alpha-germanium telluride (R3m), (11-20)-oriented surface, 8.5 Å film
functional: MS2
valence band maximum below the vacuum level: 4.87 eV

PtSeTe (P3m1), neutral Te-on-Pt antisite, 27-atom cell, from the pure elements
functional: GGA-PBEsol
remark: doubtful
energy of formation: 1.75 eV

L10 CoPt (P4/mmm)
functional: LDA
remark: doubtful: it includes the strain energy of another functional's geometry
ΔEf: -0.01 eV/atom

YSc3In2N6 (Pmm2)
functional: PET-OMat-S (machine-learned potential)
bulk modulus B: 173 GPa

InS (P63/mmc)
functional: LDA
directional harmonic mean hole mass ⟨1/mh*⟩⁻¹: 0.211 m₀

wurtzite Si0.5Ge0.5 (P63mc), (11-20)-oriented surface, 9.9 Å film, hydrogen-capped
functional: r²SCAN
CBM depth below vacuum: 3.13 eV

Au4PbBi (I-4m2), tin on the bismuth site, under -0.8% of biaxial strain in the (001) plane, 1 in 4
functional: GGA-PBE
a: 5.697 angstrom
unit cell dimension c: 8.116 angstrom
average of the 16 shortest interatomic distances from the doping site: 3.376 angstrom
atomic volume change ΔΩ/Ω0: -0.380 %

CsRbGeF6 (F-43m), (110)-oriented surface, 9.5 Å film
functional: SevenNet-l3i5 (machine-learned potential)
surface energy γ: 0.15 J m⁻²

PbZnSSe (P63mc), (10-10) surface, 10.2 Å film
functional: PET-MAD-S 1.6 (machine-learned potential)
surface energy γ: 0.21 J m⁻²

Cu2ZnSiSe4 (copper zinc silicon selenide) (I-4), aluminum on the zinc site, 1 in 4
functional: PBEsol+D3
calculated widest gap in the density of states around EF: 0.683 eV
calculated energy of the lowest unoccupied state relative to the highest occupied state: 0.000 eV
observed: undoped Cu2ZnSiSe4 (wurtz-stannite, Pmn21): band gap = 2.2 eV (indirect, E parallel to c, extrapolated to 0 K)

AuS (gold monosulfide), slab cut parallel to the (10-10) plane, about 10 Å thick
functional: GGA-PBE
vacuum work function: 5.86 eV

Bi2TaNb3Ge4Sb2 (I4mm)
functional: PET-OMat-S (machine-learned potential)
mean atomic volume: 20.1 Å³ per atom

SnGeO4 (Cmmm), neutral Ge-on-Sn antisite, 24-atom cell
functional: GGA-PBEsol
mean radial displacement of the defect's first coordination shell (positive outward): -0.102 angstrom
maximum host-atom displacement: 0.132 angstrom

Pb5SSe2Te2 (R3m)
functional: vdW-DF-C09
effective mass of electrons: 0.12 m₀

zinc-blende TlBi, (110)-oriented surface, 4.8 Å film
functional: rVV10
CBM depth below vacuum: 4.07 eV

Rb2PtI6 (Fm-3m)
functional: HSE06
calculated widest gap in the density of states around EF: 1.074 eV
calculated energy of the lowest unoccupied state relative to the highest occupied state: 1.074 eV
observed: band gap = 1.33 eV (powder)

Mg3ZnSe2S2 (P4/mmm)
functional: PW91
remark: doubtful: it includes the strain energy of another functional's geometry
formation energy referenced to the Pm-3m phases of Mg3ZnS4 and Mg3ZnSe4: 13.49 meV/atom

ordered In0.25Ga0.75As (P-43m), tin on the gallium site, 1 in 12
functional: SevenNet-0 (machine-learned potential)
ΔE_sub: 0.62 eV

YSc2InN4 (C2/m), (010)-oriented surface, 8.2 Å film
functional: PET-MAD-S 1.6+D3(BJ) (machine-learned potential)
surface energy γ: 2.78 J m⁻²

CdZnSe2 (P3m1), (11-20) surface, 10.3 Å film
functional: r²SCAN
CBM depth below vacuum: 3.96 eV

MgZnO2 (R-3m), (11-20) surface, 7.6 Å film
functional: rigid-ion Morse (force field)
surface energy γ: 1.98 J m⁻²

ordered InSe0.5S0.5 (P-3m1), atomically thin sheet, 1 layer
functional: PBE+D3(BJ)
average nearest-neighbour interatomic distance: 2.602 angstrom
thickness d from the bottommost to the topmost atom: 5.290 angstrom
a: 3.955 angstrom

2H-TaS2 (P63/mmc)
functional: r2SCAN+D3(BJ)
a: 3.319 angstrom
unit cell dimension c: 12.10 angstrom
theoretical density: 7.050 g/cm³
average nearest-neighbour interatomic distance: 2.466 angstrom
average interlayer spacing: 6.050 angstrom
observed: a = 3.316 Å (2H (C27)), density = 6.86 g/cm³ (hexagonal)

TiSi2O6 (C222), neutral vacancy on the silicon sublattice, 36-atom cell
functional: GGA-PBE
calculated widest gap in the density of states around EF: 2.638 eV
calculated energy of the lowest unoccupied state relative to the highest occupied state: 2.638 eV